Formula & Space group & Case & measured & Theory & Remark & Result \\
\hline
sphalerite ZnTe & - & - & zone-centre LO phonon = 206 cm⁻¹ (300 K) & r²SCAN+rVV10 & - & highest vibrational frequency at Γ including longitudinal-transverse optical splitting 207 cm⁻¹; Γ-point LO phonon wavenumber 207 cm⁻¹ \\
La₂Hf₂O₇ pyrochlore & - & - & La2Hf2O7 (pyrochlore, Fd-3m): optical gap = 5.55 eV (film, indirect, annealed at 950 C, transmittance Tauc plot) & HSE06+D3 & - & theoretical E_gap 6.0 eV \\
YbAs & Fm-3m & - & a = 5.698 Å (NaCl type) & SCAN & - & a-axis lattice constant 5.740 Å \\
antifluorite Mg₂Pb & - & - & Debye temperature = 244 K (300 K) & optB88-vdW & - & longitudinal velocity of sound 3.64 km/s; shear wave velocity 2.18 km/s; Debye temperature (Θ_D) 238 K \\
tetragonal KN₃ & I4/mcm & - & volume = 16.62 Å³/atom (diffraction) & HSE06+D3 & - & average volume per atom 16 Å^3/atom \\
NaCl-type LaTe & - & - & bulk modulus = 60.6 GPa & r²SCAN+rVV10 & - & bulk elastic modulus 61 GPa \\
YCrO₄ & I4₁/amd & - & - & r²SCAN+U & - & m_spin(Cr) 0.80 μ_B \\
IrS₂ & Pnma & using the r²SCAN-relaxed structure & optical gap = 0.9 eV (298 K) & G0W0@r²SCAN, plus r²SCAN's shift by spin-orbit coupling & - & theoretical E_gap 1.0 eV \\
AlBr₃ & P2₁/c & - & formation enthalpy = -125.8 kcal/mol (298 K) & revPBE & it relaxed far from the starting structure & heat of formation -1.2 eV/atom \\
Na₃MoO₄Cl & P4/nmm & - & - & r2SCAN & - & theoretical E_gap 4.8 eV \\
L12 Fe3Pt & Pm-3m & - & volume = 14.49 Å³/atom (diffraction) & AM05 & - & average volume per atom 12 Å^3/atom \\
A15 Cr₃Si & - & - & formation enthalpy = -30 kcal/mol (298 K) & PBE+D3 & - & heat of formation -0.4 eV/atom \\
FeOCl & Pmmn & - & formation enthalpy = -414.2 kJ/mol (powder, 298 K, calorimetry) & r2SCAN & - & heat of formation -1.4 eV/atom \\
Mg₂Si & Fm-3m & using the r²SCAN-relaxed structure & band gap = 0.77 eV (cubic) & an optimally tuned hybrid & - & theoretical E_gap 0.6 eV \\
red lead (Pb₃O₄) & - & - & - & r²SCAN0 & - & theoretical direct gap E_g^dir 3.23 eV \\
cerussite (PbCO₃) & Pnma & - & volume = 13.54 Å³/atom (diffraction) & PBE0 & - & average volume per atom 14 Å^3/atom \\
rock-salt TiN & Fm-3m & - & a = 4.23 Å & B3LYP & - & a-axis lattice constant 4.248 Å \\
yttrium iron garnet (Y₃Fe₅O₁₂) & - & - & static permittivity = 15 (garnet, ceramic) & revPBE+D3 & - & static k value 26 \\
CsIO3 & R3m & - & a = 6.605 Å & HSE06 & - & a-axis lattice constant 6.700 Å; c 8.235 Å \\
Ti3GeC2 & P63/mmc & - & shear modulus = 142 GPa, Young's modulus = 347 GPa (polycrystal, 298 K, resonant ultrasound spectroscopy), Poisson's ratio = 0.196 (polycrystal, 298 K, resonant ultrasound spectroscopy) & r²SCANh & - & modulus of elasticity in shear (isotropic) 145 GPa; isotropic modulus of elasticity E 348 GPa; orientation-averaged Poisson's ratio 0.199; elastic modulus C11 393 GPa; elastic modulus C12 101 GPa; elastic modulus C13 97.6 GPa \\
Co₂VGa & Fm-3m & - & volume = 12.08 Å³/atom (diffraction) & PBE0 & - & average volume per atom 12 Å^3/atom \\
orthorhombic SmCrO₃ & - & - & SmCrO3 (Pm-3m): volume = 11.50 Å³/atom (diffraction) & r²SCAN+D4 & - & average volume per atom 11 Å^3/atom \\
LiSrAlF₆ & P-31c & - & a = 5.084, c = 10.21 Å (LiCaAlF6 type) & BLYP & - & a-axis lattice constant 5.189 Å; c 10.423 Å \\
FeTe₂O₅Br & P2₁/c & - & - & r²SCAN+D4 & in its own antiferromagnetic order & magnetization M 0.0 μ_B/atom \\